First-principles data

| compound | space group | system | experiment | theory | remark | result |
|---|---|---|---|---|---|---|
| Sc₂In | No. 194 | - | a = 5.05, c = 6.3 Å (powder) | PBE | - | lattice constant a 5.048 Å; lattice constant c 6.280 Å; density 4.905 g/cm³; mean distance to the nearest neighbour 2.990 Å; mean distance from Sc to its 11 nearest neighbours 3.226 Å |
| WZ AlAs | - | - | AlAs (F-43m): shear modulus = 42.4 GPa, Young's modulus = 116 GPa | PBE | - | shear modulus (Hill average) 38.59 GPa; Young's modulus (Hill average) 97.19 GPa; elastic constant C11 124.1 GPa; elastic constant C12 45.08 GPa; elastic constant C13 31.54 GPa; elastic constant C33 141.3 GPa |
| hcp Co | No. 194 | - | - | PBEsol | doubtful | density of states within about 0.4 eV of the Fermi level 0.979 states/eV per atom; spin polarisation near the Fermi level -46.90 % |
| SiC₃ | No. 115 | - | - | PBE | - | energy of formation 0.40 eV/atom |
| CoPtNi | No. 156 | - | - | EAM (force field) | - | volume 12.2 Å³/atom |
| CoNiGe₄ | No. 166 | - | - | LDA | doubtful: it includes the strain energy of another functional's geometry | energy of formation -0.26 eV/atom |
| ZnTiCSe | Pmm2 | - | - | PBE | - | volume 17.7 Å³/atom |
| Zn₄TeSeS₂ | No. 8 | 1/1 superlattice | - | Stillinger-Weber (force field) | - | volume 22.9 Å³/atom |
| AlInGa₂SbAs₃ | No. 160 | 1/1 superlattice | - | revPBE | - | theoretical band gap 0.00 eV |
| Bi₂Se₂Te | - | two-dimensional (2D) nanosheet, double layer, interlayer rotation 180°, Se–Se eclipsed across the interface | - | r2SCAN+D3(BJ) | - | lattice constant a 4.215 Å; mean distance to the nearest neighbour 2.938 Å; height between the outermost atoms 18.29 Å; spacing of the two layers' centres 11.01 Å |
| Pd₂GeSi | No. 26 | - | - | PW91 | - | density of states within about 0.4 eV of the Fermi level 0.280 states/eV per atom |
| ZnPbHg₂S₂Te₂ | No. 156 | 3/3 superlattice | - | r2SCAN | - | volume 30.7 Å³/atom |
| BaAl₂PbSi | No. 156 | - | - | MACE-MPA-0 (machine-learned potential) | - | energy of formation -0.17 eV/atom |
| inverse perovskite Sr₃SnO | - | - | - | PBEsol | - | energy of formation -1.58 eV/atom |
| TiCuNiAl | No. 99 | - | - | PET-OMat-S (machine-learned potential) | - | elastic constant C44 90.16 GPa; highest zone-centre vibration of the computed cell 292.1 cm⁻¹; Poisson's ratio (Hill average) 0.394 |
| InGaS₂ | - | two-dimensional (2D) nanosheet, 180°-twisted bilayer, S-on-Ga stacking | - | HSE06@PBE | doubtful | ionization energy 6.19 eV |